DFT results

formula	space group	case	theory	volume [Å³ per atom]	experiment
cubic BaTiO3	Pm-3m	-	MACE-MPA-0 (machine-learned potential)	13.1	volume = 12.86 Å³/atom (diffraction)
Zn3Ag5	No. 38	-	PET-OMat-S (machine-learned potential)	16.7	-
alpha-AgSbS2	C2/c	started as Cc	PBEsol	22.1	volume = 23.17 Å³/atom (diffraction)
LaCu5	F-43m	-	PBEsol	14.8	-
AlW8	I4/mmm	-	EAM (force field)	16.1	-
Rh3Zn2Sb	P-3m1	-1.6% uniaxial strain along [11-20]	LDA	14.1	-
Al4Ga3InN8	No. 156	-	r²SCAN	11.4	-
La5Ag4Sn	P4/mmm	-	BLYP	29.9	-
ZnSc2Sb4	No. 115	+0.8% biaxial strain in the (001) plane	PET-MAD-S 1.6 (machine-learned potential)	24.2	-
Co6Hf2C	No. 225	-	r²SCAN	11.4	-
Cu2Te	No. 63	+2% biaxial strain in the (010) plane	rVV10	20.7	-
BaBiO3	Pm-3m	at 1.5 GPa	r²SCAN	16.6	BaBiO3 (C2/m) at ambient pressure: volume = 16.51 Å³/atom (diffraction)
ZrGeO4	No. 141	-	PBEsol+U	11.7	ZrGeO4 (I41/a): volume = 10.41 Å³/atom (diffraction)
AlZnAgPd	No. 131	-	r²SCAN	14.8	-
LaRu4Sb12	Im-3	-	PET-OMAD-S (machine-learned potential)	23.4	-
Pt7Ge	No. 225	+1% uniaxial strain along [110]	PET-OMat-S (machine-learned potential)	15.6	-